Calculated properties

Task: estimate the PBE0@PBE result for α-anhydrous cadmium sulfate (Pmn21, orthorhombic).
Answer: computed E_gap 5.7 eV

Q: What does GW (G₀W₀@LDA) give for BAlN2 (P3m1)?
A: The computed lowest direct bandgap is 6.708 eV.

Task: estimate the GW (G₀W₀@PBEsol) result for trigonal MgZnO2 (P3m1, trigonal).
Answer: computed E_gap 3.6 eV
In experiments on Mg0.5Zn0.5O (alloy), the band gap is 4.5 eV (film, metastable solid solution).

Q: What does PBEsol give for 2H-aluminium nitride (+2% biaxial strain parallel to (0001), zero out-of-plane strain)?
A: The lowest zone-center optical phonon frequency (negative if imaginary) is 240.3 cm⁻¹ and the one-third of the trace of the high-frequency dielectric tensor is 4.645.
When unstrained AlN (P63mc) is measured, the electronic permittivity is 4.6.

Task: estimate the rev-vdW-DF2 result for trigonal PtSSe (P3m1, trigonal) (P3m1 ordering, 12% unlike pairs) (remark: doubtful: it includes the strain energy of another functional's geometry).
Answer: energy relative to the P3m1 ordering with 25% unlike pairs 4.529 meV/atom

Task: estimate the PET-OMat-S (machine-learned potential) result for TiSiC2 (P3m1).
Answer: lowest zone-center optical phonon frequency (negative if imaginary) 43.02 cm⁻¹

Task: estimate the PBE+D3(BJ) result for V2WMoS8 (P3m1).
Answer: ΔEf -1.0 eV/atom

Task: estimate the r2SCAN result for monoclinic Zr4GeSb7 (Pm, monoclinic).
Answer: cell parameter a 7.333 Å, b 3.986 Å, unit-cell edge length c 9.662 Å, volumetric mass density 7.585 g cm⁻³, average nearest-neighbor distance ⟨dNN⟩ 2.944 Å and conventional unit cell angle β 90.43 degrees

Q: What does HSE06@PBE give for GeBi4Te7 (P-3m1) (at 4 GPa) (remark: doubtful: the step to a band edge, which was taken from another method's bands, may not hold here)?
A: The computed E_gap is 0.5 eV.
Measurements on GeBi4Te7 (P-3m1) at ambient pressure find a band gap of 0.21 eV (powder, temperature dependence of resistivity in the intrinsic region).

Task: estimate the r2SCAN result for Cd2Zn3S4Se (R3m).
Answer: effective mass of electrons 0.17 m₀

Q: What does PBE give for an ultrathin sheet of carbon (uniaxial strain of -3% parallel to the shortest primitive vector)?
A: The lowest zone-center optical phonon frequency (negative if imaginary) is 866.8 cm⁻¹.

Task: estimate the LDA result for Sr3W2O9 (R-3c).
Answer: atomic volume 13 A^3/atom

Task: estimate the PET-MAD-S 1.6 (machine-learned potential) result for zinc-blende beryllium selenide (applied [110]–[001] shear of +1.5%).
Answer: strain-induced change in total energy 0.924 meV/atom and shear stress component 1.107 GPa

Q: What does LDA give for cubic barium metatitanate (-1.5% [111] uniaxial strain)?
A: The strain-induced change in total energy is 2.954 meV/atom and the σ (uniaxial, tension positive) is -5.153 GPa.

Task: estimate the PBEsol result for trigonal Ni5CuSn6 (P-3m1, trigonal).
Answer: elastic stiffness coefficient c33 182.1 GPa and elastic stiffness coefficient c44 80.87 GPa

Q: What does GW (G₀W₀@PBE) give for trigonal GaB3N3P (P3m1, trigonal) (fixed AlB3N3P cell)?
A: The computed lowest direct bandgap is 1.798 eV.